Calculated properties

formula & space group & system & functional & remark & result & lab value \\
\hline
TiS & P-6m2 & - & DFT (r2SCAN) & - & density 4.464 g/cm³; mean distance to the nearest neighbour 2.479 Å; lattice constant a 3.268 Å; lattice constant c 3.215 Å; mean distance from S to its 6 nearest neighbours 2.479 Å & a = 3.287, c = 3.21 Å (powder); TiS (rhombohedral, high temperature form): density 4.5 g/cm³ \\
AgIn3Sb2Se2 & P-4m2 & - & DFT (r2SCAN) & - & lattice constant a 4.507 Å; lattice constant c 12.45 Å; density 5.604 g/cm³; mean distance to the nearest neighbour 2.722 Å; mean distance from Sb to its 4 nearest neighbours 2.808 Å & - \\
CaCdSi2O6 & P4/mmm & superlattice with 2/2 periodicity & DFT (PBEsol) & - & volume 9.1 Å³ per atom & - \\
Zr4SiGe & P4/nbm & superlattice with 1/1 periodicity & DFT (LDA) & - & computed band gap 0.00 eV & - \\
Cs2BiSbS4 & P3m1 & superlattice with 3/3 periodicity & DFT (r2SCAN) & - & energy of formation -0.83 eV per atom & - \\
Al2SnBi2 & I4/mmm & - & DFT (PBEsol) & - & density of states within about 0.4 eV of the Fermi level 0.540 states/eV per atom & - \\
W2CoIr & Pmma & superlattice with 2/2 periodicity & DFT (LDA) & - & density of states within about 0.4 eV of the Fermi level 0.806 states/eV per atom & - \\
CsZnAs & P6_3/mmc & - & DFT (PBEsol) & - & energy of formation -0.42 eV per atom & - \\
AgCu2 & Cmcm & - & EAM (force field) & doubtful: it relaxed to a cell whose proportions differ from the given one's by over 8% & volume 14.0 Å³ per atom & - \\
η-AuSn4 & Ccce & - & AM05 & doubtful: it includes the strain energy of another functional's geometry & energy of formation -0.09 eV per atom & AuSn4 (phase not stated): formation enthalpy -9.25 kcal/mol (298.15 K) \\
TiNbAl2 & P4/mmm & superlattice with 3/3 periodicity & DFT (r2SCAN) & - & energy of formation -0.41 eV per atom & - \\
CoNi2InSb & P-6m2 & - & DFT (LDA) & - & density of states within about 0.4 eV of the Fermi level 0.841 states/eV per atom & - \\